With G0W0 with spin-orbit coupling, we obtain for AgCdGaTe3 in Cm a calculated bandgap of 0.7 eV.
Calculations on thorium manganese carbide (Th2MnC4) in Ibam with r2SCAN yield a calculated bandgap of 0.0 eV.
With r2SCAN, we obtain for the Ba-Pd-Au compound Ba6Pd3Au in P2_1/m a calculated bandgap of 0.0 eV.
With r2SCAN, we obtain for Ni4GeB in P2_1/m a calculated bandgap of 0.0 eV.
Calculations on the Tm-Ni-Sn compound TmNiSn in Pnma with r2SCAN (remark: 4f levels left out) yield a calculated bandgap of 0.0 eV.
With HSE06, we obtain for Ga2AlN3 in Imm2 a calculated bandgap of 3.8 eV. In the lab, Ga2AlN3 (alloy, P63mc) shows a band gap of 4.09 eV (film, photoluminescence peak).
With GW (G0W0@r2SCAN), we obtain for In2SiS3 in P-1 a calculated bandgap of 2.8 eV.
Calculations on strontium gallium oxide (Sr2Ga2O5) in Ima2 with HSE06 yield a calculated bandgap of 3.4 eV.
With PBEsol, we obtain for the Co-In compound CoIn2 in Fddd a calculated bandgap of 0.0 eV.
Calculations on neodymium magnesium nickel hydride (NdMgNi4H7) in F-43m with r2SCAN (remark: 4f levels left out) yield a calculated bandgap of 0.0 eV.
Calculations on barium palladium sulfide (BaPdS2) in Cmcm with r2SCANh yield a calculated bandgap of 1.1 eV.
Calculations on Be2Ge2AsP3 in C2 with HSE06 yield a calculated bandgap of 1.5 eV.
With r2SCAN, we obtain for Sc2Ni3P4 in P-4m2 a calculated bandgap of 0.0 eV.
With HSE06, we obtain for the K-Ga compound KGa3 in I-4m2 a calculated bandgap of 0.6 eV.
Calculations on calcium aluminum vanadium oxide (Ca2AlVO5) in Ima2 with HSE06 yield a calculated bandgap of 2.7 eV.
Calculations on barium chromium oxide (Ba3CrO6) in Cmc2_1 with HSE06 yield a calculated bandgap of 2.2 eV.
With HSE06, we obtain for BiInO3 in Pnma a calculated bandgap of 3.7 eV.
With HSE06, we obtain for ZnAl2GeN4 in I-42m a calculated bandgap of 4.3 eV.
Calculations on the Fe-Ni compound Fe2Ni3 in P4/mmm with r2SCAN yield a calculated bandgap of 0.0 eV.
With r2SCAN, we obtain for Cu2InBS4 in I-42m a calculated bandgap of 0.6 eV.
With PBEsol, we obtain for cobalt silicide (Co3Si) in P6_3/mmc a calculated bandgap of 0.0 eV. In the lab, Co3Si (phase not stated) shows a band gap of 0 eV (metallic, no gap).
With HSE06, we obtain for Cu2Al2SeS3 in C2 a calculated bandgap of 2.9 eV.
With HSE06, we obtain for NiAsO3 in P1 a calculated bandgap of 4.2 eV.
Calculations on Cs2SiO2(OH)2 in C2/c with HSE06 yield a calculated bandgap of 5.5 eV.